Simulation summary

## Ti₃Ru (Immm), (001) in-plane biaxial strain of +2%, no out-of-plane cell relaxation
DFT-HSE06 results
calculated Eg: 0.00 eV

## SrLaAgSe₃ (Cmcm)
DFT-HSE06 results
calculated Eg: 2.33 eV

## BaSrCuAs₂ (Cmc2₁)
DFT-HSE06 results
calculated Eg: 0.00 eV

## B2 cobalt monosilicide, +2.25% shear deformation between [001] and [110]
DFT-HSE06 results
calculated Eg: 0.00 eV

## Rb2Ra2O3 (C2/m)
r²SCANh results
calculated Eg: 1.50 eV

## LaO2 (C2/m)
optB88-vdW results
calculated Eg: 3.15 eV

## NdRuSi₃ (I4mm)
DFT-PBEsol results
calculated Eg: 0.00 eV

## 2H-molybdenum ditelluride, -2% biaxial strain parallel to (0001)
LDA (VWN) results
calculated Eg: 0.73 eV
experiment: unstrained MoTe2 (2H, P63/mmc): band gap = 0.88 eV (300 K, infrared measurement at ambient conditions)

## rhombohedral barium bismuthate
DFT (LDA) results
calculated Eg: 0.00 eV

## Hf₄RhZn (P4/mmm)
optB88-vdW results
calculated Eg: 0.00 eV

## CoPd₇ (Fm-3m)
PBEsol+DMFT results
calculated Eg: 0.00 eV

## Ca₂Pd₂Zn (Immm)
rev-vdW-DF2 results
calculated Eg: 0.00 eV

## sphalerite (zinc(II) sulfide)
mBEEF results
calculated Eg: 2.92 eV
experiment: band gap = 3.7 eV (zincblende, 300 K)

## PtTe₅ (Cmmm)
rVV10 results
calculated Eg: 0.00 eV

## SrIrZn (Imma)
HISS+SOC results
calculated Eg: 0.00 eV

## Co₄Si₃Ge₅ (P-43m)
DFT-HSE06 results
calculated Eg: 0.00 eV

## Mg₃CdO₂S₂ (C2)
DSH results
calculated Eg: 3.76 eV

## BAl₃P₃As (Pmm2)
TASK results
calculated Eg: 1.47 eV

## Ga₃NPAs (P3m1), at p = 5 GPa
rev-vdW-DF2 results
calculated Eg: 0.00 eV

## orthorhombic WSnO₄
DFT-HSE06 results
remark: doubtful: two programs disagree under PBEsol
calculated Eg: 2.39 eV
experiment: band gap = 1.7 eV (α, orthorhombic)

## AlGaTe₃ (Cc)
DFT-HSE06 results
calculated Eg: 1.13 eV

## Li₂GaScO₄ (I-4)
r²SCAN+SOC results
calculated Eg: 4.89 eV

## LaScAg₂F₈ (I4/mmm)
SOGGA11-X results
calculated Eg: 6.82 eV

## Ti₄Ni₄In₂BiSb (I-4), -1% biaxial strain parallel to (001)
GW (G₀W₀@r²SCAN) results
calculated Eg: 0.74 eV

## Hf₃Ru₂Cu (P4/mmm)
SOGGA results
calculated Eg: 0.00 eV

## VRu₂Mg (Fm-3m), at p = 10 GPa
DFT-HSE06 results
calculated Eg: 0.00 eV

## LiZrPtTl (F-43m)
DFT-r2SCAN results
calculated Eg: 1.14 eV

## LaH₂I (R-3m), +3% shear deformation between [11-20] and [1-100]
rVV10 results
calculated Eg: 2.23 eV

## Ti₂Ge (P4/nmm)
DFT-HSE06 results
calculated Eg: 0.00 eV

## Rb₂TiCl₄Br₂ (I4/m), using the Rb₂ZrCl₄Br₂ cell parameters
DFT-HSE06 results
calculated Eg: 3.27 eV

## SiS2F5 (C2/m)
HSE06+D3(BJ) results
calculated Eg: 0.00 eV

## Cr₂Co (Fd-3m), -1.5% biaxial strain parallel to (111)
r²SCAN+rVV10 results
calculated Eg: 0.00 eV